DFT results

compound & symmetry & system & method & remark & result & experiment \\
\hline
LiTi4S8 & F-43m & (100) surface & r²SCAN & - & WF 5.32 eV & - \\
AlPt$_{2}$Sr$_{2}$ & Fdd2 & - & r²SCAN & - & shear modulus 32 GPa; modulus of elasticity 84 GPa & - \\
AuCu3-type Pd$_{3}$Y(111) surface & - & - & the study of adsorption in HSE06+D4 (starting from r²SCAN's structures) & - & adsorption energy of oxygen from HSE06 with the D4 dispersion correction 0.60 eV & - \\
As$_{4}$GeHg$_{2}$Si & I-4 & - & HSE & - & theoretical smallest direct gap 0.08 eV; theoretical SOC-corrected band gap 0.00 eV & - \\
Al$_{4}$As$_{3}$GaP$_{2}$ & P2$_{1}$ & - & HSE & - & heat of formation -0.61 eV/atom & - \\
Mo$_{2}$Ni$_{3}$Pd$_{3}$W & Pmmm & - & r²SCAN & - & compression modulus 252 GPa & - \\
CoHfP(210) surface & Pnma & - & r²SCAN & on (210), next to Co, Hf and P & energy of dissociatively adsorbed N$_{2}$ with adjacent fragments, using the r²SCAN functional -0.46 eV & - \\
KBa3Ir6O19 & R3 & - & r²SCAN & - & cell volume per atom 14.4 Å^3/atom & - \\
Ag$_{2}$CdSSe$_{3}$Si & Cm & - & r²SCAN+rVV10 & - & compression modulus 55 GPa & - \\
AuMn$_{2}$Te$_{6}$ & P2$_{1}$/c & - & r²SCAN & - & ρ 7.15 g/cm^3; ΔE vs. competing phases 47 meV per atom; cohesion energy 2.86 eV/atom; DOS at the Fermi level 0.31 per eV per atom & - \\
GeS & P2$_{1}$3 & - & HSE & - & theoretical smallest direct gap 2.52 eV; theoretical SOC-corrected band gap 2.52 eV & GeS (Pnma): smallest direct gap 1.6 eV (single crystal, room-temperature absorption); GeS (orthorhombic, Pnma): band gap 1.74 eV (4.2 K) \\
Cu2TiAl & Fm-3m & - & r²SCAN & - & cell volume per atom 13.4 Å^3/atom & volume 13.66 Å³/atom (diffraction) \\
benitoite-type BaO$_{9}$Si$_{4}$ & - & - & r²SCAN & - & energy of the self-trapped hole level above the valence band maximum 1.93 eV; self-trapping energy of the hole polaron 0.68 eV & - \\
Cd2RuCl6 & C2/m & - & r²SCAN & - & heat of formation -1.11 eV/atom & - \\
YNbO4 & P2/c & - & r²SCAN, of the electrons alone, at long wavelengths & - & n 2.133; linear birefringence 0.078 & - \\
CH$_{3}$NH$_{3}$InGe$_{2}$Cl$_{6}$ & P1 & - & r²SCAN+rVV10 & - & magnetic moment 0.00 μB per atom & - \\